Calculated properties

When tetragonal SrPb2Bi (space group P4/mmm) (+1.6% (110) biaxial strain, out-of-plane dimension fixed) is calculated with PET-OMat-S (machine-learned potential), the lowest zone-center optical phonon frequency (negative if imaginary) is 12.60 1/cm. When monoclinic Bi2S3 (space group P21/c) is calculated with rVV10 (remark: doubtful: it relaxed to a cell whose proportions differ from the given one's by over 8%), the mean atomic volume is 26.4 A^3/atom. Experiment gives Bi2S3 (Pnma) a volume of 25.35 Å³/atom (diffraction). When monoclinic ordered Sr0.75Ca0.25Se2 (space group P2) is calculated with SCAN (remark: doubtful), the direction-averaged hole mass mh (harmonic mean) is 1.016 m_0. When tetragonal ordered HfSn0.5Ge0.5O4 (space group I-4m2) is calculated with PBEsol, the polycrystalline shear wave velocity is 2.924 km/s and the Debye temperature from elastic wave velocities is 424.4 K. We ran PBEsol on monoclinic Li2MgSnSe2Te2 (space group C2) (remark: doubtful) and found that its direction-averaged hole mass mh (harmonic mean) is 0.562 m_0. When hexagonal RbScO2 (space group P63/mmc) is calculated with r2SCAN, the lowest zone-center optical phonon frequency (negative if imaginary) is 69.27 1/cm, the κl,avg (300 K) is 9.337 W/(m K), the in-plane (⊥ c) lattice thermal conductivity at 300 K is 10.38 W/(m K), the c-axis phonon thermal conductivity κph at T = 300 K is 7.256 W/(m K) and the orientation-averaged phonon thermal conductivity at 300 K for isotopically pure material is 9.414 W/(m K). When tetragonal As2O2Se (space group I4/mmm) is calculated with SCAN, the mean atomic volume is 14.2 A^3/atom. When tetragonal FePdP (space group P4/nmm) is calculated with PBEsol, the mean atomic volume is 12.3 A^3/atom.